Computed values

formula & symmetry & system & experimental value & functional & remark & result \\
\hline
t-elemental selenium & - & (0001) plane strained biaxially by -2% & - & PBE+D3(BJ) & - & E_strain 2.242 meV per atom; average in-plane stress (tensile positive) -0.714 GPa \\
monoclinic K₆TaNbSe₁₆ & C2 & (001) plane strained biaxially by -1% & - & HSE06@PBE & - & calculated bandgap energy 1.59 eV \\
monoclinic Ga₃AlP₃As & Cm & (001) plane strained biaxially by +3% & - & PET-OMat-S (machine-learned potential) & - & average volume per atom 22.4 Å3/atom \\
monoclinic Hf₂Zr₃Se₁₀ & C2/m & uniaxial strain ε = -0.75% along [010] & - & DFT-PBE & - & longest Hf–neighbour distance in the first coordination sphere 3.014 Å; strain averaged over the two transverse directions 0.428 % \\
B6N5P & Cm & - & - & GFN1-xTB (tight binding) & without LO-TO splitting & highest-frequency Γ mode without LO–TO splitting 1093 cm⁻¹ \\
tetragonal MnFeNi₆ & P4/mmm & - & - & DFT (LDA) & - & near-Fermi-level density of states (DOS, window half-width ≈ 0.2 eV) 0.863 states/eV per atom; spin polarization near EF -26.44 %; largest local spin magnetic moment μ_spin 3.099 Bohr magnetons \\
rhombohedral Sb₂SeTe₂ & R3m & (0001) plane strained biaxially by -1.6% & unstrained Sb2SeTe2 (R-3m): volume = 30.32 Å³/atom (302 K, diffraction) & PBE+D4 & - & average volume per atom 29.5 Å3/atom \\
rhombohedral Ge₃SiC & R3m & uniaxial strain ε = -2% along [0001] & - & PET-OMat-S (machine-learned potential) & - & E_strain 4.273 meV per atom; uniaxial stress (tension positive) -3.691 GPa \\
cubic perovskite barium zirconium oxide & - & - & volume = 14.73 Å³/atom (diffraction) & DFT-PBE & - & average volume per atom 15.1 Å3/atom \\
tetragonal LiCdH₂ & P4/mmm & - & - & vdW-DF & - & average volume per atom 12.8 Å3/atom \\
trigonal Ga₄P₃As & P3m1 & - & - & PW91 & doubtful: it includes the strain energy of another functional's geometry & enthalpy of formation -0.38 eV/atom \\
monoclinic CdMnPI & Cm & - & - & optB86b-vdW & - & near-Fermi-level density of states (DOS, window half-width ≈ 0.4 eV) 0.417 states/eV per atom; largest local spin magnetic moment μ_spin 3.217 Bohr magnetons \\